DFT results

At the LDA+U level, the (0 1 0) surface of AgZnInTe3 in Cm, no. 8 (8.9 Å film) (remark: doubtful: it includes the strain energy of another functional's geometry) shows an E_surf of 0.37 J m⁻².
At the GGA-PBEsol level, Ni6ZnGa8 in R-3, no. 148 shows a stiffness matrix element C33 of 309.9 GPa, a stiffness matrix element C44 of 64.73 GPa, a Poisson's ratio ν_H in the Hill approximation of 0.292, a polycrystalline longitudinal sound velocity of 5.415 km s⁻¹, a transverse sound velocity v_t of the polycrystalline aggregate of 2.935 km s⁻¹ and an elastic-constant Debye temperature T_D of 409.9 K.
At the r²SCAN level, the point defect Ag(Cu) in Rh4CuZnGa2 in P4/mmm, no. 123 (1 in 4) shows a unit-cell edge length a of 4.231 Å, a unit-cell edge length c of 5.984 Å, an average distance from the impurity site to the 8 nearest atoms of 2.657 Å and a volumetric strain based on volume per atom of 1.429 %.
At the r²SCAN level, the point defect P(Ti) in tetragonal PbTiO3 (1 in 8) shows a unit-cell edge length a of 3.807 Å, a unit-cell edge length c of 4.499 Å, an average distance from the impurity site to the 5 nearest atoms of 1.685 Å and a volumetric strain based on volume per atom of -1.554 %.
According to GGA-PBEsol, the point defect V(Zn)[0] (next to 14 Zn) in HfAgZn14 in Amm2, no. 38 (32-atom cell) has a density of states within about 0.4 eV of the Fermi energy of 0.300 states/eV per atom.
According to LDA, the (11-20) surface of CaCu2As2 in P-3m1, no. 164 (6.0 Å film) (remark: doubtful: it includes the strain energy of another functional's geometry) has an E_surf of 0.95 J m⁻².
According to GGA-PBEsol, the (1 1 0) surface of YAu8Al2 in C2/m, no. 12 (4.0 Å film) has a work function φ of 4.67 eV.
At the r²SCAN+SOC level, the (10-10) surface of Ti2NSb in P6_3/mmc, no. 194 (13.9 Å film) (remark: doubtful: it includes the strain energy of another functional's geometry) shows an E_surf of 1.97 J m⁻².
At the r²SCAN level, the point defect Zr(Cr) in C11b Cr2Al (1 in 18) shows a unit-cell edge length a of 2.979 Å, a unit-cell edge length c of 8.666 Å, an average distance from the impurity site to the 4 nearest atoms of 2.540 Å and a volumetric strain based on volume per atom of 3.830 %.
At the GGA-PBEsol level, Rh5In7 in I4mm, no. 107 shows a density of states within about 0.4 eV of the Fermi energy of 0.593 states/eV per atom.
According to GGA-PBEsol, the point defect Y(La) in La2RuNi3 in R-3m, no. 166 (1 in 8) has a density of states within about 0.4 eV of the Fermi energy of 0.821 states/eV per atom.
According to r²SCAN+D3(BJ), TiW3N4 in Imm2, no. 44 has a cell volume per atom of 9.9 Å3/atom.
At the r²SCAN+D4 level, In9Ga3SbSe11 in P3, no. 143 (far pair) shows an E(pair) − E(isolated defects) of -0.286 eV.
At the r²SCAN level, the (1 1 0) surface of InGa2As3 in C222_1, no. 20 (5.5 Å film) shows a conduction band minimum below the vacuum level of 3.39 eV.
According to GGA-PBEsol, Ga4GeSb2Te in I-42m, no. 121 has a stiffness matrix element C44 of 38.37 GPa, a Poisson's ratio ν_H in the Hill approximation of 0.253, a polycrystalline longitudinal sound velocity of 4.092 km s⁻¹, a transverse sound velocity v_t of the polycrystalline aggregate of 2.354 km s⁻¹ and an elastic-constant Debye temperature T_D of 258.1 K.
At the PBEsol+SOC level, the (1 1 0) surface of MoCo3Al2 in P4/mmm, no. 123 (3.9 Å film) shows a work function φ of 4.65 eV.
At the rMS-RPBEl level, the point defect V(Y)[0] in YZrMo4 in F-43m, no. 216 (24-atom cell) shows a density of states within about 0.4 eV of the Fermi energy of 1.047 states/eV per atom.
At the r²SCAN level, the point defect Pb(Si) (site 2 of 3) in La2Pt3SnSi4 in C222, no. 21 (1 in 12) shows a ΔE_sub of 2.03 eV.
According to HSE, Mg substituting for Pd (site 2 of 2) in D022 NbPd3 in I4/mmm (1 in 27) has a ΔE_sub of 0.67 eV.
At the HSEsol+SOC level, the (010) surface of TeO2 in Fdd2 (13.2 Å film) shows a theoretical lowest direct bandgap of 4.677 eV. In the lab, bulk TeO2 (alpha-TeO2 (paratellurite), P41212) shows a smallest direct gap of 3.79 eV (powder, diffuse reflectance spectroscopy).
According to PBEsol+D4, the (1 0 0) surface of UPS in P4/nmm, no. 129 (3.7 Å film) has a magnetization M of 0.88 μ_B/atom.
At the PET-OMat-S (machine-learned potential) level, the (100) surface of TiNi2Cu in Pmmn (4.2 Å film) shows an E_surf of 1.95 J m⁻².
At the LDA level, a neutral P vacancy (site 3 of 6) in Al7P6As in R3m (56-atom cell) (remark: doubtful: the moment doesn't fit the electron count, so bands are partly filled on this k-mesh) shows a total magnetic moment per cell of 0.556 μ_B and a highest spin magnetic moment among all atomic sites of 0.121 μ_B.
According to GGA-PBEsol, PtSnTe in Pca21 (remark: without LO-TO splitting) has a highest-frequency Γ mode without LO–TO splitting of 189 cm-1.